Calculated properties

According to PBEsol, Zr2BP (space group P63/mmc, hexagonal) has a net magnetization of 0.00 μB/atom. According to r²SCAN+D4, the (001) surface of TiTaTe4 (space group P2/m, monoclinic) has a work function of 4.67 eV. At the r²SCAN+rVV10 level, ordered In0.2Al0.8As (space group C2221, orthorhombic) shows a formation enthalpy of -0.55 eV per atom. According to DD-RSH-CAM with spin-orbit coupling, ordered Ga0.5Al0.5Sb (space group I-42d, tetragonal) has a theoretical DD-RSH-CAM E_g(min. direct) − E_g(fundamental) of 0.16 eV. According to strained cells' levels (r²SCAN, without spin-orbit coupling), ordered GeTe0.75S0.25 (space group R-3m, rhombohedral) (temperature: 600, bands: hse06, carriers: electrons, doping: 19) has a deformation potential Ξ of the conduction band of 2.4 eV. According to HSE06, Cs4BiZnInTe3 (space group Pma2, orthorhombic) has a theoretical minimum direct band gap of 1.67 eV, a theoretical energy gap including spin-orbit interaction of 1.42 eV, a mass density of 4.67 g/cm3 and an E_compound − E_competing phases of 15 meV atom⁻¹. At the r2SCAN level, MnGeO4 (space group Pmn21, orthorhombic) shows a mass density of 5.73 g/cm3, an E_compound − E_competing phases of 2 meV atom⁻¹ and a cohesive energy (E_coh) of 4.99 eV per atom. At the Boltzmann equation in r²SCAN+rVV10 level, Au4SiSe4 (space group I-42m, tetragonal) (temperature: 300) shows a direction-averaged lattice contribution to the thermal conductivity at 300 K from Boltzmann transport theory at the r2SCAN level of 1.26 W/m-K, a r2SCAN BTE phonon thermal conductivity κ_ph in the direction of poorest heat conduction at 300 K of 0.76 W/m-K, an anisotropy factor κ_lat(max)/κ_lat(min) at T = 300 K from the BTE with the r2SCAN meta-GGA of 1.97, a ⟨Γ/ω⟩ (phonon BTE, r2SCAN, 300 K) of 2.82 % and a r2SCAN BTE coherent share of κ_lat at 300 K of 6.90 %. At the r²SCAN+rVV10 level, Sc10O6Se9 (space group C2/m, monoclinic) (temperature: 300) shows a c-axis lattice thermal conductivity at 300 K from the Boltzmann transport equation with r2SCAN of 4.59 W/m-K. At the r2SCAN level, MoRe3C2 (space group P-6m2, hexagonal) shows a G of 258 GPa and a Young's modulus E of 637 GPa. At the HSE06 level, Tl4Ge8S3 (space group R-3m) shows a theoretical minimum direct band gap of 0.62 eV. At the r2SCAN level, MnFeRh2 (space group P4/mmm, tetragonal) shows a mass density of 9.51 g/cm3, an E_compound − E_competing phases of -7 meV atom⁻¹, a cohesive energy (E_coh) of 5.05 eV per atom and a N(E_F) of 0.24 per eV per atom. At the r²SCAN+rVV10 level, Na2InAlSn4 (space group P21, monoclinic) shows a mass density of 4.87 g/cm3, an E_compound − E_competing phases of 5 meV atom⁻¹ and a cohesive energy (E_coh) of 3.00 eV per atom. According to r2SCAN, the (10-11) surface of ZrNb3In2C2 (space group P3m1, trigonal) has a surface energy σ of 1.93 J m⁻². According to Boltzmann equation in r²SCAN, with Si's mass set to 58.7, BaSiO3 (space group P63/mmc, hexagonal) (temperature: 300, mass of: Si, mass: 58.7) has a coherence fraction κ_C/(κ_P + κ_C) at 300 K from r2SCAN BTE calculations with one element's mass modified of 1.38 %, a r2SCAN BTE 4ph share of heat-carrying phonon scattering at T = 300 K with mass substitution on one element of 12.9 %, a mean free path Λ_50 at which the normalized cumulative κ_lat reaches 0.5 (r²SCAN BTE, one element's mass modified, T = 300 K) of 25.0 nm, a lattice thermal conductivity along the a axis at 300 K from the Boltzmann transport equation in r2SCAN with the atomic mass of one element changed of 3.70 W/m-K, a b-direction κ_ph at 300 K from the Peierls–Boltzmann equation at the r²SCAN level, with one element assigned a different atomic mass of 3.70 W/m-K and a κ_ph ∥ c (300 K, phonon BTE, DFT-r2SCAN, modified mass for one element) of 36.30 W/m-K. At the an optimally tuned hybrid with spin-orbit coupling level, Cd3Zn2TeSe4 (space group Imm2) shows a theoretical band gap of 1.66 eV. According to G0W0@r²SCAN (with r²SCAN's spin-orbit coupling added), Pt5Hf4SnS20 (space group C2/m, monoclinic) has a minimum vertical band gap from one-shot GW with spin-orbit coupling of 2.17 eV and a smallest vertical gap minus band gap by single-shot GW including spin-orbit effects of 0.13 eV. According to r²SCAN+U, Pb2ZnCoGe2O8 (space group P3, trigonal) has a bulk elastic modulus of 47 GPa. According to PBEsol, the (061) surface of Mn2AlB2 MAB phase (space group Cmmm) has a work function of 4.63 eV. At the r²SCAN, for the best-conducting or the mean polarisation level, C20H56Br (space group C2, monoclinic) (wavelength: 633, thickness: 10) shows a lowest plasmon resonance energy (max-conductivity or avg. polarization) of 2.17 eV. At the r²SCAN+U level, Li2VO3 (space group C2/m, monoclinic) shows a bulk elastic modulus of 116 GPa. According to r2SCAN, the (21-30) surface of BaPd (space group P63/mmc, hexagonal) has a surface energy σ of 0.61 J m⁻². At the Boltzmann equation in PET-OMat, on a structure that the potential relaxed and DFT didn't level, CuPtO2 (space group Pmna) (temperature: 300, grain: 50) shows a mean LTC at 300 K (phonon Boltzmann equation, machine-learned force field) of 25.80 W/m-K, a largest eigenvalue of the κ_l tensor at 300 K (MLIP + BTE) of 32.95 W/m-K, a smallest principal value of the MLIP-based BTE lattice thermal conductivity tensor at 300 K of 18.32 W/m-K, a highest-to-lowest directional ratio of lattice thermal conductivity κ_l at 300 K obtained by solving the BTE with a machine learning potential (MLP) of 1.80, an orientation-averaged phonon thermal conductivity at 300 K excluding phonon-isotope scattering (BTE with MLIP force constants) of 26.21 W/m-K and an avg. phonon linewidth/frequency (300 K, BTE, ML potential) of 1.15 %. According to HSE06, on the structure from r²SCAN+rVV10, of the electrons alone, at long wavelengths, 1T-PtS2 has a HSE06 birefringence of 1.139 and a n_HSE06 of 3.593. At the r²SCAN+rVV10 level, CaY3Te4 (space group Pm-3m, cubic) shows a mass density of 5.76 g/cm3, an E_compound − E_competing phases of 38 meV atom⁻¹, a cohesive energy (E_coh) of 4.77 eV per atom and a N(E_F) of 0.49 per eV per atom. According to r2SCAN, the (201) surface of IrSbTe (space group P213, cubic) has a surface energy σ of 1.30 J m⁻². At the HSE06 level, K2AuAl3Te6 (space group Ibam, orthorhombic) shows a theoretical band gap of 1.57 eV. According to r2SCAN, γ-Ca2SiO4 has a bulk elastic modulus of 99 GPa. In the lab, Ca2SiO4 (P21/c) shows a bulk modulus of 103 GPa (powder). At the r2SCAN level, BiWO2 (space group P2/c, monoclinic) shows an atomic volume of 16.0 Å³ per atom. At the HSE06 level, r-BS (space group R-3m, rhombohedral) shows a theoretical minimum direct band gap of 4.27 eV. At the r2SCAN level, the (105) surface of Ca3YO4 (space group I4/mmm, tetragonal) shows a work function of 2.97 eV. At the PBEsol level, OsZn5 (space group Immm) shows an atomic volume of 13.4 Å³ per atom.